{"formula": "InS", "sg": "#140", "case": "+0.75% uniaxial deformation along [110]", "experiment": "unstrained InS (Pnnm): volume = 23.29 Å³/atom (diffraction)", "xc": "r²SCAN", "atomic volume [Å³/atom]": 25.7}
{"formula": "Ti₃MoAl₈", "sg": "#44", "case": "-1% uniaxial deformation along [100]", "xc": "GGA-PBEsol", "atomic volume [Å³/atom]": 15.3}
{"formula": "ZnSiS₃", "sg": "#9", "xc": "GGA-PBEsol", "atomic volume [Å³/atom]": 20.3}
{"formula": "ZnSnO₃", "sg": "#155", "case": "-3.6% (0001) biaxial strain", "xc": "GGA-PBE", "atomic volume [Å³/atom]": 11.4}
{"formula": "Pb3ZrSn2O9", "sg": "Cmmm", "xc": "GGA-PBEsol", "atomic volume [Å³/atom]": 13.8}
{"formula": "TlPbI₃", "sg": "#221", "case": "at p = 6 GPa", "experiment": "TlPbI3 (Cmcm) at ambient pressure: volume = 40.81 Å³/atom (diffraction)", "xc": "PET-MAD-S 1.6 (machine-learned potential)", "atomic volume [Å³/atom]": 40.0}
{"formula": "HfSi5N8", "sg": "I-4", "xc": "r²SCAN", "atomic volume [Å³/atom]": 10.4}
{"formula": "moissanite-6H (SiC)", "case": "-1% (0001) biaxial strain", "experiment": "unstrained SiC (6-layer polytype, P63mc): volume = 10.36 Å³/atom (diffraction)", "xc": "PET-OMat-S+D3(BJ) (machine-learned potential)", "atomic volume [Å³/atom]": 10.1}
{"formula": "NbTi3O8", "sg": "C222", "case": "+1% biaxial strain in the (001) plane", "xc": "MACE-MPA-0 (machine-learned potential)", "atomic volume [Å³/atom]": 12.4}
{"formula": "Hg₄SSe₂Te", "sg": "#156", "xc": "r²SCAN", "atomic volume [Å³/atom]": 30.2}
{"formula": "MgCd₂ZnSe₄", "sg": "#44", "xc": "PBE+D3(BJ)", "atomic volume [Å³/atom]": 27.0}
{"formula": "HfZrO₄", "sg": "#115", "case": "+2% uniaxial deformation along [100]", "xc": "GGA-PBE", "atomic volume [Å³/atom]": 11.5}
{"formula": "CoNi₃", "sg": "#65", "case": "-1% (001) biaxial strain", "xc": "MEAM (force field)", "atomic volume [Å³/atom]": 10.8}
{"formula": "SC16 GaAs", "sg": "#205", "case": "at p = 1 GPa", "experiment": "GaAs (F-43m) at ambient pressure: volume = 22.59 Å³/atom (diffraction)", "xc": "GGA-PBEsol", "atomic volume [Å³/atom]": 20.5}
{"formula": "GeSi₅N₈", "sg": "#166", "xc": "GGA-PBEsol", "atomic volume [Å³/atom]": 8.6}
{"formula": "In2GaAs2Sb", "sg": "P3m1", "xc": "GGA-PBEsol", "atomic volume [Å³/atom]": 28.5}